Calculated properties

formula, space group, system, theory, remark, result, measured
HgLi₂SnTe₄, I4̄2m, -, Boltzmann equation in r2SCAN+rVV10, -, "ratio of coherence conductivity κ_c to total lattice thermal conductivity κ_L at 300 K (BTE with the r2SCAN functional) 4.18 %; κ_ph anisotropy ratio (max/min, 300 K, r2SCAN-BTE) 1.65; r2SCAN BTE phonon thermal conductivity κ_ph in the direction of poorest heat conduction at 300 K 0.98 W/m·K; ⟨Γ/ω⟩ (phonon BTE, r2SCAN, 300 K) 3.44 %; κ_l,avg (300 K, phonon BTE, r2SCAN) 1.41 W/m·K", -
Bi₃Ca₉N₂, P3̄m1, -, r2SCAN, -, ρ 4.64 g/cm3; ΔE vs. competing phases 35 meV per atom; atomization energy per atom 3.55 eV/atom; density of states at the Fermi level 0.24 per eV per atom, -
Ac₃O₆Tl, Cmc2₁, (110)-oriented surface, r2SCAN, -, ionization potential 4.82 eV, -
Al₃Pt₄Sc₂, Cmce, -, r2SCAN, -, V/N 16.5 Å³/atom, -
ordered Hf₀.₅Zr₂.₅Si₂, P4/m, (310)-oriented surface, r2SCAN, -, work function 3.81 eV, -
Ir₂MgY₂, Immm, -, "r2SCAN, from the Fermi surface", -, ⟨ħω_p⟩ 3.57 eV, -
Nb8In, I4/mmm, -, r2SCAN, -, ρ 8.58 g/cm3; ΔE vs. competing phases 27 meV per atom; atomization energy per atom 5.97 eV/atom; density of states at the Fermi level 0.98 per eV per atom, -
Ba₂F₆OTi, Cc, -, "at 0 K, r2SCAN", -, largest clamped electro-optic coefficient 24.13 pm/V; maximum ratio of clamped n³r to the dielectric constant in the field direction 10.01 pm/V; clamped n³r along the optimal direction 129.9 pm/V, -
La₂Pd₆Zn, P3̄m1, -, linear response in r2SCAN, -, EPC constant λ 0.16, -
Zr3TaCo8, R3m, -, r2SCAN, -, bulk modulus B 181 GPa, -
Sc4C3, I-43d, -, "r2SCAN, quasi-harmonic to first order", -, r²SCAN orientation-averaged coefficient of linear thermal expansion at 300 K 8.9 10⁻⁶/K; average linear thermal expansion coefficient from 300 to 1000 K calculated with r2SCAN 10.0 10⁻⁶/K; thermodynamic Gruneisen parameter γ_th at T = 300 K from the r2SCAN meta-GGA 1.26; thermal pressure coefficient αK_T at 300 K calculated with r²SCAN 3.07 MPa/K, -
As₂K₂Si, Ibam, -, Boltzmann equation in r2SCAN, -, "ratio of coherence conductivity κ_c to total lattice thermal conductivity κ_L at 300 K (BTE with the r2SCAN functional) 6.96 %; κ_ph anisotropy ratio (max/min, 300 K, r2SCAN-BTE) 3.23; r2SCAN BTE phonon thermal conductivity κ_ph in the direction of poorest heat conduction at 300 K 0.86 W/m·K; ⟨Γ/ω⟩ (phonon BTE, r2SCAN, 300 K) 2.66 %; κ_l,avg (300 K, phonon BTE, r2SCAN) 1.59 W/m·K; average lattice thermal conductivity at 300 K for a grain size of 50 nm (r2SCAN) 1.1 W/m·K", -
Y2O2(O2), C2/m, -, strained cells' stresses (r2SCAN), -, longitudinal elastic constant c_l (input to AMSET) 214 GPa, -
ZrMoAl6, P4/mmm, (112) surface, r2SCAN, -, surface energy 1.55 J/m², -
Ca3RhC4, C2/m, (111) surface, r2SCAN, -, surface energy 0.71 J/m², -
Ag₂BGaS₄, I4̄, -, r2SCAN, -, "κ_ph,a (300 K, r2SCAN BTE) 1.01 W/m·K; b-axis κ_l at T = 300 K obtained by solving the BTE with the r²SCAN functional 1.01 W/m·K; lattice thermal conductivity along the c axis at 300 K (BTE, r2SCAN) 0.77 W/m·K; phonon mean-free-path at a normalised accumulated thermal conductivity of 0.5 at 300 K (Peierls–Boltzmann equation, r²SCAN) 6.7 nm; directionally averaged lattice thermal conductivity κ_l at 300 K for a monoisotopic composition (Peierls–Boltzmann equation, r2SCAN) 0.94 W/m·K; four-phonon scattering fraction for heat-carrying modes at 300 K from the Boltzmann transport equation with r2SCAN 27.0 %", -
ordered Mg₀.₅Zn₀.₅S, P4̄m2, anion: S, HSE06, -, hydrolysis energy (forming H₂S) -0.26 eV per H₂O, -
Mn₂O₆Sc, P3̄1m, -, r2SCAN, -, "phonon mean-free-path at a normalised accumulated thermal conductivity of 0.5 at 300 K (Peierls–Boltzmann equation, r²SCAN) 31.0 nm; four-phonon scattering fraction for heat-carrying modes at 300 K from the Boltzmann transport equation with r2SCAN 3.2 %", -
GaOY₃, Cmcm, -, "Meep, on r2SCAN", -, wire-grid polarizer extinction ratio at 248 nm 19.5 dB; wire grid polarizer transmission (248 nm) 44 %, -
Ba₃MnNb₂O₉, P3̄m1, -, HSE06, without scattering by spins, "a-axis lattice thermal conductivity at 300 K (BTE, HSE06) 3.55 W/m·K; phononic thermal conductivity κ_ph parallel to the crystallographic b axis at 300 K from the BTE at the HSE06 level 3.55 W/m·K; component of the lattice thermal conductivity tensor along c at 300 K (DFT-HSE06, BTE) 2.87 W/m·K; isotopically pure mean κ_L at 300 K (HSE06, BTE) 3.33 W/m·K; phonon thermal conductivity in the direction of highest conductivity at 300 K from HSE06 Boltzmann transport calculations 3.55 W/m·K", -
Cu₃Li₂, P1̄, -, r2SCAN, -, spectral width of the hyperbolic region 0.00 eV; chroma √(a*² + b*²) 6; perceptual lightness L* 86; a* 2; b* component in CIE L*a*b* color space 5; minimum plasma energy over polarizations 4.91 eV, -
IrMnZr, Imma, -, r2SCAN, -, enthalpy of formation -0.71 eV/atom, -
ordered Hg₀.₅Cd₀.₅BeS₂, I4̄2m, -, "r2SCAN+rVV10 with independent particles and HSE06's gap, at long wavelengths", -, long-wavelength birefringence in the independent-particle approximation 0.126; long-wavelength refractive index (IPA) 2.41, -
CN₄Si₂, Aea2, -, HSE06, -, enthalpy of formation -0.69 eV/atom, -
LaCo2AsN, Cmcm, -, r2SCAN, -, enthalpy of formation -0.74 eV/atom, -
YAg, Pm-3m, -, r2SCAN, -, enthalpy of formation -0.32 eV/atom, formation enthalpy -53.6 kJ/mol
Pb₂Pd₃Sb, P6₃/mmc, (101̄3)-oriented surface, r2SCAN+rVV10, -, surface energy 0.87 J/m², -
Y8InS4, I4/m, -, linear response in r2SCAN, -, EPC constant λ 0.19, -
AlB₈Ta₃, P6/mmm, -, r2SCAN, -, ρ 10.09 g/cm3; ΔE vs. competing phases 87 meV per atom; atomization energy per atom 6.94 eV/atom; density of states at the Fermi level 0.23 per eV per atom, -
pyrochlore Gd₂O₇Zr₂, -, -, HSE06, -, magnetic moment 0.00 μ_B/atom, -
In6S7, P21/m, (10-2) surface, r2SCAN+rVV10, -, surface energy 0.43 J/m², -
Ag₃Au₂, P1̄, (122)-oriented surface, r2SCAN, -, work function 4.68 eV, -